First-principles data

* Ba₂TaSnO₆ in P4/mmm: DFT (LDA) (remark: doubtful: it includes the strain energy of another functional's geometry) ΔE_f -2.91 eV per atom
* Y₂Al₃As₂, slab model of the (001) surface, approximately 14 Å thick, indexed in the ordered unit cell, with Sb on the outermost As sites: PW91 DOS near E_F (about ±0.2 eV) 0.321 states/eV per atom
* thortveitite-type In₂Ge₂O₇ in C2/m, (110) surface, thickness t = 16.0 Å: DFT (PBE) γ_surf 0.77 J m-2
* Sr₄As₂O in I4/mmm, point defect Ge_{As}, on 1 of 10 sublattice sites: DFT (PBEsol) cell spin magnetic moment 0.999 μB, maximum atom-resolved spin moment 0.219 μB
* Pd2SiGe in Pmc21, (010) surface, 18.5 Å film: PET-OMat-S (machine-learned potential) γ_surf 1.28 J m-2
* NaGe3P3 in Pmc21, Sr substituting for Na, 1 in 4: DFT (LDA) computed maximum bandgap in the neighbourhood of the Fermi energy 0.626 eV, computed HOMO-LUMO energy gap ΔE_HL 0.000 eV [observed: undoped NaGe3P3 (Pmc21): band gap = 2.06 eV (powder, diffuse reflectance)]
* Cd3Br4Cl2 in P-1, sheet, 1 layer: PBEsol+D3 EA 3.96 eV
* InTe in C2/m, (010) surface, 4.5 Å film: HSEsol EA 4.25 eV
* beta-Li₂SO₄ in P2₁/c: MACE-MPA-0 (machine-learned potential) ΔE_f -2.07 eV per atom [observed: formation enthalpy = -343.33 kcal/mol (β)]
* TaNbP₄ in Cm, point defect Sn_{Nb}, on 1 of 6 sublattice sites: DFT (PBEsol) ΔE_sub 4.24 eV
* LaPt₃Si in Pmm2, point defect Ga_{Si}, on 1 of 6 sublattice sites: DFT (PBEsol) (remark: doubtful: it relaxed to a cell whose proportions differ from the given one's by over 8%) ΔE_sub 0.83 eV
* NbSi2 in P3212, neutral Si vacancy, 27-atom cell: DFT (PBE) DOS near E_F (about ±0.4 eV) 0.350 states/eV per atom
* Zr₃GeO₈ in I-42m, substitutional vanadium on the Zr site (4-fold site), 16.7% V doping: hybrid DFT (HSE06) (remark: doubtful) computed maximum bandgap in the neighbourhood of the Fermi energy 2.977 eV
* Pb₃Ge₂Si in P3m1: DFT (PBE) length of lattice vector a 4.507 Å, unit cell dimension c 11.06 Å
* CsRbO2 in Imm2, (100) surface, 6.3 Å film: HSE06@PBE EA 1.10 eV
* quartz-type GeO₂, point defect N_{O}, on 1 of 18 sublattice sites: PBE+D3 cell spin magnetic moment 1 μB, maximum atom-resolved spin moment 0.780 μB
* ScGaMgO₄ in R3m, (11-20) surface, thickness t = 6.7 Å: revTPSS E_vac − E_VBM 5.84 eV
* InGaSe₂ in P-3m1, 2D sheet, 3-layer slab: PBE+D3(BJ) (remark: doubtful) EA 4.47 eV
* W₃MoSe₈ in P-6m2, neutral point defect V_{W} (site 1 of 2), periodic cell with 36 atoms: RPBE (remark: doubtful) cell spin magnetic moment 0.463 μB, maximum atom-resolved spin moment 0.034 μB
* In₆TeSe₂S₃ in Cm, 2D sheet, 1 monolayer: DFT (LDA) (remark: doubtful: it includes the strain energy of another functional's geometry) cleavage energy E_cl 0.26 J m-2
* Cs₂PdCl₆ in Fm-3m: LDA+SOC CBM effective mass 0.82 m_0
* TaWMo in Fmm2, (010) surface, thickness t = 11.3 Å: DFT (PBE) DOS near E_F (about ±0.2 eV) 0.730 states/eV per atom
* Mg₃F₂Br₄ in I4/mmm, point defect S_{Br}, on 1 of 16 sublattice sites: DFT (r2SCAN) cell spin magnetic moment 1 μB, maximum atom-resolved spin moment 0.507 μB
* Ga₂AlAs₃ in P3m1, (11-20) surface, thickness t = 10.1 Å: PBE+D3 EA 4.31 eV
* Si5GeN8 in I-4: PET-OMAD-S+D3(BJ) (machine-learned potential) enthalpy of mixing ΔH_mix from the I-43d end members Si₃N₄ and Ge₃N₄ 3.551 meV/atom
* marcasite FeTe₂ in Pnnm, (010) surface, thickness t = 15.4 Å: rSCAN (remark: doubtful: it includes the strain energy of another functional's geometry) γ_surf 0.95 J m-2
* Ti₂AlN MAX phase, (11-20) surface, thickness t = 6.0 Å: PET-OMat-S (machine-learned potential) γ_surf 2.17 J m-2
* bcc Nb, (001) surface, thickness t = 6.6 Å: EAM (force field) γ_surf 2.33 J m-2 [observed: Nb (Im-3m): mean surface energy = 2.1 J/m² (high temperature, printed temperature unit doubtful)]
* diamond cubic Si in Fd-3m: DFT (LDA) Γ-point frequency of the computational cell's topmost phonon branch 519.6 1/cm
* α-Al2O3 in R-3c: HSE06@PBE computed maximum bandgap in the neighbourhood of the Fermi energy 7.678 eV, computed HOMO-LUMO energy gap ΔE_HL 7.678 eV [observed: band gap = 8.7 eV (α, single crystal)]
* beta-NaFeO2-type MgSiN₂, (010) surface, thickness t = 9.7 Å: DFT (LDA) (remark: doubtful: it includes the strain energy of another functional's geometry) γ_surf 2.34 J m-2
* Sb₂SSeTe in P2₁/m, 2D sheet, 2-layer slab: hybrid DFT (HSE06) computed band-gap energy 0.65 eV